DFT results

Crystal; Space group; System; experimental value; Method; Volume [Å³/atom]
B19 TiPd; Pmma, orthorhombic; -; TiPd (Pm-3m): volume 16.08 Å³/atom (diffraction); PBEsol; 15.1
CaBi2SnO6; R3, rhombohedral; -; -; r2SCAN; 14.8
ordered SrMgPtSi1.5Ge0.5; C2, monoclinic; -; -; HSE06; 19.6
Hf2Pt2GaSb; I-42d, tetragonal; -; -; r2SCAN+D3(BJ); 20.1
ordered In0.4Al0.6As0.6P0.4; R3m, rhombohedral; -1% (0001) biaxial strain; -; SevenNet-l3i5 (machine-learned potential); 24.5
CdHgZn5Te7; R3m, rhombohedral; -; -; HSE06; 30.8
NaLiZnS2; P3m1, trigonal; -; -; SCAN+rVV10; 17.7
WH; P63/mmc; -3% biaxial strain in the (0001) plane; -; LAK; 8.7
ordered Cd0.4Zn0.6Se0.6Te0.4; R3m, rhombohedral; -; -; HSE06; 27.8
CuGa3Bi2Te2; P-4m2, tetragonal; -; -; LDA; 28.2
PbSn; Pmma, orthorhombic; -; -; r2SCAN; 38.6
ordered Ba2Mg0.5Cd0.5; P4/mmm, tetragonal; -; -; HSE06; 49.5
MoV5; Cmmm, orthorhombic; -; -; HSE06; 13.4
2H delafossite YCuO2; -; at 2.5 GPa; -; r2SCAN; 15.0
Al3BSb4; Pmm2, orthorhombic; -; -; SevenNet-0 (machine-learned potential); 26.6
Sr2ScO3Cl; P4/nmm, tetragonal; +1.5% axial strain in the [110] direction; -; SevenNet-l3i5+D3(BJ) (machine-learned potential); 16.9